{"formula": "HfTi3Si2Ge2", "sg": "Pm, monoclinic", "xc": "r2SCAN meta-GGA", "volume [Å³/atom]": 16.0}
{"formula": "rock-salt InN", "xc": "DFT (PBE)", "volume [Å³/atom]": 13.0, "measured": "InN (P63mc): volume = 15.39 Å³/atom (diffraction)"}
{"formula": "W2Sn2S3Se5", "sg": "P3m1, trigonal", "xc": "PBE+D3(BJ)", "volume [Å³/atom]": 21.1}
{"formula": "ZrP2", "sg": "Pnma, orthorhombic", "xc": "DFT (PBEsol)", "volume [Å³/atom]": 16.2, "measured": "volume = 16.69 Å³/atom (diffraction)"}
{"formula": "Mo3RuNi2Si3", "sg": "P3m1", "case": "+0.5% biaxial strain in the (0001) plane", "xc": "DFT (PBE)", "volume [Å³/atom]": 15.3}
{"formula": "MnFe2Ga", "sg": "I4/mmm, tetragonal", "xc": "DFT (PBEsol)", "volume [Å³/atom]": 11.0}
{"formula": "InGaPAs", "sg": "Cm, monoclinic", "xc": "PET-OMAD-S (machine-learned potential)", "volume [Å³/atom]": 23.9}
{"formula": "CaNi4O7", "sg": "C2/c", "xc": "PBE+U", "volume [Å³/atom]": 13.2}
{"formula": "RbLaZnO3", "sg": "Imm2, orthorhombic", "case": "at 2 gigapascals", "xc": "MACE-MPA-0 (machine-learned potential)", "volume [Å³/atom]": 16.2}
{"formula": "Zr2GeSiO8", "sg": "I-4, tetragonal", "case": "under uniaxial strain of -0.8% in the [100] direction", "xc": "DFT (PBE)", "volume [Å³/atom]": 10.4}
{"formula": "BaAl2HfO6", "sg": "R32, rhombohedral", "xc": "r2SCAN+D3(BJ)-ATM", "volume [Å³/atom]": 10.7}
{"formula": "CrNbO4", "sg": "Cmmm, orthorhombic", "case": "under uniaxial strain of +0.75% in the [010] direction", "xc": "MACE-MPA-0 (machine-learned potential)", "volume [Å³/atom]": 11.4}
{"formula": "NbMo3N4", "sg": "C2/m", "xc": "PET-MAD-S 1.6 (machine-learned potential)", "volume [Å³/atom]": 10.2}
{"formula": "Hf3SnO8", "sg": "Amm2, orthorhombic", "xc": "DFT (PBEsol)", "volume [Å³/atom]": 11.1}
{"formula": "TaNbP2", "sg": "Imm2", "xc": "DFT (PBE)", "volume [Å³/atom]": 15.9}
{"formula": "GeSi3", "sg": "P3m1", "case": "at 0.5 GPa", "xc": "DFT (PBEsol)", "volume [Å³/atom]": 20.6}
{"formula": "rock-salt HfC", "sg": "Fm-3m, cubic", "xc": "DFT (PBE)", "volume [Å³/atom]": 12.6}
{"formula": "tetragonal Tl2Ba2CuO6", "xc": "DFT-LDA", "volume [Å³/atom]": 15.1, "measured": "Tl2Ba2CuO6 (Cmce): volume = 15.87 Å³/atom (diffraction)"}
{"formula": "MoReSe4", "sg": "Cm", "xc": "rev-vdW-DF2", "volume [Å³/atom]": 20.3}
{"formula": "Ni2Ag3Cu11", "sg": "P3m1, trigonal", "xc": "PET-OMat-S (machine-learned potential)", "volume [Å³/atom]": 12.9}
{"formula": "W2CoSi", "sg": "F-43m, cubic", "xc": "DFT (PBE)", "volume [Å³/atom]": 13.9}
{"formula": "ZrHf3O8", "sg": "C222, orthorhombic", "xc": "DFT (PBE)", "volume [Å³/atom]": 14.1}
{"formula": "cubic LiWO3", "sg": "Pm-3m, cubic", "xc": "r2SCAN meta-GGA", "volume [Å³/atom]": 11.6}
{"formula": "Pb2SeTe", "sg": "Imma, orthorhombic", "xc": "PET-MAD-S 1.6 (machine-learned potential)", "volume [Å³/atom]": 32.5}
{"formula": "AlB3N2P2", "sg": "P3m1, trigonal", "case": "biaxial ε∥ = +2.4%, (0001) plane", "xc": "PBE+D3(BJ)", "volume [Å³/atom]": 11.1}
{"formula": "GdP", "sg": "Fm-3m, cubic", "xc": "DFT (PBEsol)", "volume [Å³/atom]": 22.6}
{"formula": "SiTeO4", "sg": "Cmmm, orthorhombic", "case": "at 5 gigapascals", "xc": "DFT (PBE)", "volume [Å³/atom]": 11.0}
{"formula": "In6As5Sb", "sg": "P3m1, trigonal", "xc": "DFT (PBEsol)", "volume [Å³/atom]": 29.3}
{"formula": "AgPt3B", "sg": "P6/mmm, hexagonal", "xc": "DFT (PBEsol)", "volume [Å³/atom]": 14.3}
{"formula": "Ni2GeSi", "sg": "Pmc2_1, orthorhombic", "case": "biaxial ε∥ = +1%, (010) plane", "xc": "MACE-MPA-0 (machine-learned potential)", "volume [Å³/atom]": 13.0}
{"formula": "Ga2Al3P2As3", "sg": "R3m, rhombohedral", "xc": "GFN1-xTB (tight binding)", "volume [Å³/atom]": 22.2}
{"formula": "ZnSbBiS", "sg": "P4/nmm", "case": "at 3 GPa", "xc": "PET-OMAD-S (machine-learned potential)", "volume [Å³/atom]": 22.1}